Simulation summary

WRuIrCo (Pmmm), -0.75% uniaxial strain parallel to [100]; PBEsol; theoretical VBM–CBM gap 0.0 eV
ScInGaAlO6 (R3); rev-vdW-DF2; theoretical VBM–CBM gap 3.1 eV
Sn₂GeSe₆ (C2/m), +1.2% equibiaxial strain in (001); PBE+D3(BJ); theoretical VBM–CBM gap 0.0 eV
HfZr3O8 (C2/c); WC; theoretical VBM–CBM gap 4.1 eV
2H-molybdenum ditelluride (P6₃/mmc); HSE06@PBE; theoretical VBM–CBM gap 1.1 eV [experiment: band gap = 0.96 eV (2H (alpha), 77 K, scanning tunneling spectroscopy)]
barium sulphide (P6₃/mmc), +1.6% uniaxial strain parallel to [11̄00]; HSE06@PBE; theoretical VBM–CBM gap 3.3 eV [experiment: unstrained BaS (rock salt, Fm-3m): band gap = 3.8 eV (indirect)]
VCrCl₆, isolated sheet; HSE06 (remark: doubtful: the run may have ended in a false, metastable or unconverged electronic or spin state); theoretical VBM–CBM gap 0.0 eV
α-AlF3 (R-3c), at 4 GPa; PBE; theoretical VBM–CBM gap 8.1 eV [experiment: AlF3 (R-3c) at ambient pressure: band gap = 11.0 eV (approximate value)]
SnGe3SSe3 (Pm), +3.6% uniaxial strain along [010]; LDA; theoretical VBM–CBM gap 0.5 eV
LaYAl2O6 (R32); GW (G₀W₀@PBEsol); theoretical VBM–CBM gap 6.9 eV
CsH₂SbO₄ (P2₁); PBE+D3; theoretical VBM–CBM gap 2.8 eV
Li₂AgF₃ (C2/m); HSE06@PBE; theoretical VBM–CBM gap 4.0 eV